At the DFT (r2SCAN) level, Sr7Au3 (P63mc) shows an a of 11.09 Å and a cell length c of 7.237 Å. Experiment gives it a = 11.07, c = 7.161 Å (diffraction).

According to WC, BaY2O4 (Fd-3m) has a shear modulus (VRH average) of 31.62 GPa, a polycrystalline Young's modulus (Hill) of 86.71 GPa, a C11 of 134.0 GPa, a C12 of 101.1 GPa, a C44 of 48.90 GPa and a polycrystalline Poisson's ratio ν (Hill average) of 0.371. In the lab, BaY2O4 (orthorhombic, Pnma) shows a Young's modulus of 108 GPa.

According to hybrid DFT (HSE06), GaNb4C2 (R-3m) has an average DOS within approximately ±0.4 eV of the Fermi level of 0.342 states/eV per atom.

According to HSE12s+SOC, RhNb (101) (P4/mmm) (9.1 Å film) (remark: doubtful: it includes the strain energy of another functional's geometry) has a surface energy γ of 2.48 J/m2.

At the DFT (PBEsol) level, Hf3Cd2MgN6 (P31m) shows a hole effective mass (harmonic mean over directions) of 0.426 m₀ and an E_mix (ref. MgHfN2 and CdHfN2, both P3m1) of -2.535 meV per atom.

According to DFT (r2SCAN), RbAg3Se2 (C2/m) has a calculated largest eigenvalue gap in the neighborhood of the Fermi level of 0.368 eV and a calculated HOMO-LUMO gap of 0.368 eV.

At the HISS level, the (001) face of GdS2 (gadolinium disulfide) (P21/c) (15.5 Å film) shows a net magnetic moment μ of 2.33 μB/atom.

According to rVV10, the Pt_Pd defect (site 1 of 3) in Sn2CuNiPd4 (Pmmm) (25% Pt) has an average DOS within approximately ±0.4 eV of the Fermi level of 0.398 states/eV per atom.

At the DFT (r2SCAN) level, InZnLa2 (110) (P4/mmm) (5.3 Å film) (remark: doubtful: the cells may differ in a second way, such as a distortion that only some of them made, so their differences needn't come from the stated change) shows a surface energy γ of 0.85 J/m2.

According to HISS+SOC, a sheet of CaTlBr3 (P21/m) (1 layer) has a calculated band gap of 4.73 eV.

According to DFT (r2SCAN), C substituting for N (next to 4 Hf and 1 N) in Hf2N2O (C2/m) (16.7% C) has a calculated largest eigenvalue gap in the neighborhood of the Fermi level of 0.439 eV and a calculated HOMO-LUMO gap of 0.000 eV.

At the PBEsol+U level, FeAg2CuO4 (P2/m) (remark: doubtful) shows a largest local magnetic moment (spin contribution) of 3.548 μB.

At the TASK level, Tl substituting for Ga in La4Ga2Al (R-3m) (1 in 8) shows an average DOS within approximately ±0.4 eV of the Fermi level of 0.760 states/eV per atom.

According to r²SCAN+rVV10, the Sn_S^× defect (site 5 of 8) in PtSnTi2S8 (P3m1) (36-atom cell) has an average outward breathing displacement of the defect's nearest neighbours of 0.098 Å and a largest displacement magnitude among host-lattice atoms of 0.625 Å.

According to DFT (PBEsol), In8AuLa2 (P4/mmm) has an average DOS within approximately ±0.4 eV of the Fermi level of 0.440 states/eV per atom.

At the DFT (PBEsol) level, Co3Si (100) (I4/mmm) (7.1 Å film) shows an average DOS within approximately ±0.2 eV of the Fermi level of 1.370 states/eV per atom, a spin polarisation near the Fermi level of -62.09 % and a largest local magnetic moment (spin contribution) of 1.758 μB.

At the DFT (PBEsol) level, a (010)-oriented film of Zn5Co2La (about 7 Å thick (on the ordered crystal's own axes), with Ag for the outermost Zn) (remark: doubtful) shows an average DOS within approximately ±0.2 eV of the Fermi level of 0.691 states/eV per atom.

At the optPBE-vdW level, the (100) surface of Co2Ag2Cu3 (C2/m) (8.5 Å film) (remark: doubtful: it includes the strain energy of another functional's geometry) shows a surface energy γ of 1.86 J/m2.

At the HSEsol level, Na3LiB4C4 (P-6m2) shows a C33 of 227.7 GPa, a C44 of 45.37 GPa, a highest phonon frequency at q = 0 for the cell used in the calculation of 1144 cm-1 and a polycrystalline Poisson's ratio ν (Hill average) of 0.192.

According to hybrid DFT (HSE06), Bi substituting for S in Ga2S2Te (I41md) (1 in 16) has a calculated largest eigenvalue gap in the neighborhood of the Fermi level of 1.549 eV, a calculated HOMO-LUMO gap of 0.659 eV, a total spin moment per cell of 1 μB and a largest local magnetic moment (spin contribution) of 0.158 μB.

According to DFT (r2SCAN), CaRuO3 (calcium ruthenium trioxide) (R-3c) (remark: doubtful) has a C44 of 16.26 GPa, a largest local magnetic moment (spin contribution) of 1.264 μB, a polycrystalline Poisson's ratio ν (Hill average) of 0.402, a speed of sound (longitudinal, polycrystalline) of 6.740 km/s, a transverse sound velocity vt of the polycrystalline aggregate of 2.724 km/s and a Debye temperature from elastic constants of 407.8 K. Experimentally, CaRuO3 (Pnma) has a Debye temperature of 370 K (calorimetric, from low-temperature T^3 term, 3 to 10 K).

At the DFT (r2SCAN) level, GaNbTiC (P63mc) shows an a of 3.085 Å and a cell length c of 13.55 Å.

At the DFT (r2SCAN) level, Fe substituting for Mg in MgCu2SiS4 (Pmn21) (1 in 4) shows an a of 7.502 Å, a b-axis lattice constant of 6.392 Å, a cell length c of 6.154 Å, a mean distance between the dopant and its 4 nearest neighbours of 2.353 Å and an atomic volume change ΔΩ/Ω0 of -1.018 %.

At the DFT (r2SCAN) level, SnZn2Pd4Ge (P4/mmm) shows an a of 4.363 Å and a cell length c of 6.420 Å.